Calculated properties

With DFT (PBEsol), we obtain for Bi$_{2}$Pt in I4/mmm, #139 a mean atomic volume of 24.3 Å³/atom. Measurements on Bi2Pt (Pa-3) find a volume of 25.08 Å³/atom (diffraction). With DFT (PBE), we obtain for the (010) surface of YIn2GaN4 in Cm (5.4 Å film) a specific surface energy of 1.17 J/m^2. Calculations on CdO$_{2}$Zn in R3m, #160 with DFT (r2SCAN) yield a calculated largest gap near E$_{F}$ of 0.343 eV and a calculated electronic gap between occupied and empty levels of 0.343 eV. Calculations on a neutral missing N atom (site 1 of 4) in GeN$_{4}$Si$_{2}$ in Cc, #9 (simulation box of 28 atoms) with DFT (PBE) yield a total magnetic moment per cell of 1 Bohr magnetons and a largest on-site spin moment of 0.060 Bohr magnetons. With DFT (PBE), we obtain for Se at the S position in pyrite-type NiS$_{2}$ in Pa-3, #205 (doped with 12.5% selenium) a density of states within about 0.4 eV of the Fermi energy of 0.716 states/eV per atom. With DFT (PBEsol), we obtain for a (001) slab of Mg$_{3}$Ru$_{2}$ in P4$_{1}$32, #213 (5.2 Å slab) a specific surface energy of 1.59 J/m^2. With DFT (PBEsol), we obtain for rhombohedral Bi (remark: doubtful) a density of states within about 0.4 eV of the Fermi energy of 0.250 states/eV per atom. Calculations on InAl2N3 in Cm with DFT (PBE) yield a directionally averaged hole effective mass (harmonic mean) of 0.563 m0. With DFT (r2SCAN), we obtain for AlGa$_{3}$N$_{2}$P$_{2}$ in Cm, #8 a lattice parameter a of 11.60 Å, a b-axis length of 3.517 Å, a c of 6.102 Å, a calculated density of 4.424 g/cm³, a mean nearest-neighbour (NN) spacing of 2.043 Å and a ∠(a, c) of the conventional cell of 100.5 deg. Calculations on a neutral missing W atom (next to 3 S and 3 Se) in SSe$_{3}$W$_{2}$ in P3m1, #156 (simulation box of 24 atoms) with hybrid DFT (HSE06) (remark: doubtful: the moment doesn't fit the electron count, so bands are partly filled on this k-mesh) yield a calculated electronic gap between occupied and empty levels of 0.000 eV, a total magnetic moment per cell of 1.5 Bohr magnetons and a largest on-site spin moment of 0.144 Bohr magnetons. With DFT (r2SCAN), we obtain for Cu$_{2}$NbTi in P2/m, #10 a density of states within about 0.2 eV of the Fermi energy of 0.772 states/eV per atom. Calculations on CuAu-ordered GaAlAs2 in P-4m2 with DFT (PBEsol) yield a lattice parameter a of 4.012 Å, a c of 5.669 Å, a calculated density of 4.486 g/cm³, a mean nearest-neighbour (NN) spacing of 2.456 Å and an average distance d$_{avg}$ from As to the 4 nearest atoms of 2.456 Å. With DFT (PBEsol), we obtain for a (010) slab of AsNb$_{2}$P in Pc, #7 (9.6 Å slab) (remark: doubtful: it includes the strain energy of another functional's geometry) a specific surface energy of 2.18 J/m^2. Calculations on a (110) slab of C49 HfSi$_{2}$ (3.6 Å slab) with DFT (PBE) yield a specific surface energy of 1.92 J/m^2. Calculations on a (111) slab of Al$_{3}$Ce in Pm-3m, #221 (19.9 Å slab) with DFT (PBEsol) (remark: doubtful) yield a density of states within about 0.2 eV of the Fermi energy of 1.595 states/eV per atom. With r2SCAN+D3(BJ), we obtain for rhombohedral Bi$_{2}$Se$_{3}$ a m$_{e}$* of 0.13 m0. When it is measured, the electron mass is 0.15 m_e (trigonal, density-of-states). With PET-OMAD-S (machine-learned potential), we obtain for C$_{3}$SiTi$_{2}$W$_{2}$ in P-3m1, #164 an elastic constant C$_{44}$ of 184.2 GPa and a Poisson's ratio ν$_{H}$ in the Hill approximation of 0.264. Calculations on Ge$_{2}$HfTi in Pmma, #51 with rev-vdW-DF2 yield a density of states within about 0.4 eV of the Fermi energy of 0.526 states/eV per atom. Calculations on the (001) surface of strontianite (SrCO3) in Pnma (12.7 Å film) with PBE+D3 yield a calculated energy band gap of 3.81 eV. With r2SCAN+rVV10, we obtain for the (101) surface of L10 NiFe in P4/mmm (8.2 Å film) (remark: doubtful: it includes the strain energy of another functional's geometry) a specific surface energy of 2.65 J/m^2. Calculations on Ba$_{2}$O$_{6}$ScTa in Amm2, #38 with SevenNet-l3i5+D3(BJ) (machine-learned potential) yield a compression modulus of 127 GPa. Calculations on a 2D sheet of CdI$_{2}$O$_{6}$ in P2$_{1}$2$_{1}$2$_{1}$, #19 (layer count 1) with PBE+D3(BJ) yield a valence band maximum below the vacuum level of 6.42 eV. With rSCAN, we obtain for a (0001) slab of Ga$_{3}$Ni$_{2}$ in P-3m1, #164 (14.8 Å slab) a WF of 4.68 eV. With HSE06+D3(BJ), we obtain for Se at the Cl position in CdClS$_{2}$Sb in Pnma, #62 (doped with 25% selenium) a calculated largest gap near E$_{F}$ of 1.413 eV, a calculated electronic gap between occupied and empty levels of 0.000 eV, a total magnetic moment per cell of 1 Bohr magnetons and a largest on-site spin moment of 0.540 Bohr magnetons.